DFT results

Task: estimate the r2SCAN meta-GGA result for In substituting for Zn in BaZn3P3 in Pm-3n (1 in 12).
Answer: substitutional energy 0.26 eV

Task: estimate the BEEF-vdW result for tetragonal SrTiO3 in I4/mcm.
Answer: theoretical widest gap in the density of states around E_F 1.885 eV and theoretical energy gap between occupied and unoccupied states 1.885 eV
As measured, SrTiO3 (I4/mcm) has a band gap of 3.22 eV (perovskite, single crystal, 8 K, photoluminescence).

Task: estimate the HSE06 hybrid DFT result for RbTl2Tb3S6 in C2/m.
Answer: net spin moment 1.50 μ_B/atom

Task: estimate the HSE06 hybrid DFT result for In3Al3P5Sb in Cm.
Answer: theoretical widest gap in the density of states around E_F 1.516 eV and theoretical energy gap between occupied and unoccupied states 1.516 eV

Q: What does HSE06 hybrid DFT give for phosphorus at the nitrogen position (P(N)) in cubic Sr3NBi in Pm-3m (1-in-7 replacement) (remark: doubtful: it includes the strain energy of another functional's geometry)?
A: The substitutional energy is -0.34 eV.

Task: estimate the vdW-DF3-opt2 result for the (101) surface of YSc2Pd3 in P4/mmm (9.4 Å film).
Answer: workfunction 3.67 eV

Q: What does PET-OMat-S (machine-learned potential) give for orthorhombic barium copper hafnium selenide BaCu2HfSe4 in I222?
A: The ΔH_f is -0.99 eV per atom.

Q: What does r2SCAN+SOC give for tetragonal intermetallic Hf5TaAg2 in P-4m2 (remark: doubtful: it includes the strain energy of another functional's geometry)?
A: The Ta3Ag–Hf3Ag mixing energy (Pm-3n endmembers as reference) is -4.010 meV/atom.

Q: What does DFT (PBEsol) give for tetragonal rubidium monouranate(1 0 0) in I4/mmm (thickness t = 10.8 Å)?
A: The surface energy per unit area is 0.58 J m-2.

Task: estimate the DFT (PBEsol) result for a thin (11-20)-oriented layer of lanthanum chromium arsenide LaCrAs2 (~8 Å thick, indexed on the ordered crystal's axes, outermost La replaced by Sm).
Answer: ⟨d_NN⟩ 2.582 Å, out-of-plane distance between the outermost atoms 6.078 Å and nearest-neighbour distance from a substitution site to the rest of the slab 2.924 Å

Q: What does HSE06 hybrid DFT give for Li substituting for Be (site 1 of 2) in BeAs2 in C2/c (6.25% Li)?
A: The theoretical widest gap in the density of states around E_F is 0.799 eV and the theoretical energy gap between occupied and unoccupied states is 0.000 eV.

Task: estimate the r2SCAN meta-GGA result for trigonal strontium manganese fluoride SrMn2F6(10-11) in P-31m (thickness t = 7.0 Å).
Answer: net spin moment 1.11 μ_B/atom

Task: estimate the DFT (PBEsol) result for tetragonal intermetallic BaIn6Ga2 in P4/mmm (remark: doubtful).
Answer: DOS within ~0.4 eV of E_F 0.455 states/eV per atom

Task: estimate the revTPSS result for a neutral vacant aluminum site (Va(Al)) (site 6 of 7) in triclinic Al7P3As4 in P1 (28 atoms per supercell) (remark: doubtful).
Answer: theoretical widest gap in the density of states around E_F 0.881 eV

Task: estimate the r2SCAN+SOC result for a neutral Ta vacancy in Cs2TaBr6 in Fm-3m (36-atom cell).
Answer: DOS within ~0.4 eV of E_F 0.495 states/eV per atom

Task: estimate the HSEsol result for Cr substituting for Mo in A15 Mo3Sn in Pm-3n (1 in 24).
Answer: DOS within ~0.4 eV of E_F 0.468 states/eV per atom